First-principles data

According to r2SCAN, BRhY (P63/mmc, no. 194) has a density of 6.91 g/cm³, a cohesive energy of 5.92 eV/atom and a states at Fermi level of 0.58 per eV per atom.
Measurements on SiS2 (Ibam) find a volume of 24.65 Å³/atom (diffraction). According to r2SCAN+rVV10, orthorhombic silicon disulfide (Ibam, no. 72) has a volume of 24.3 Å³ per atom.
At the r2SCAN level, CaNi5 (P6/mmm, no. 191) shows a volume of 13.4 Å³ per atom.
Experimentally, Sm2O3 (C2/m) has a formation enthalpy of -1823 kJ/mol (powder, 298.15 K, assessed combustion and solution calorimetry). According to HSE06, samaria (Sm2O3) (C2/m, no. 12) has a formation energy of -3.54 eV per atom.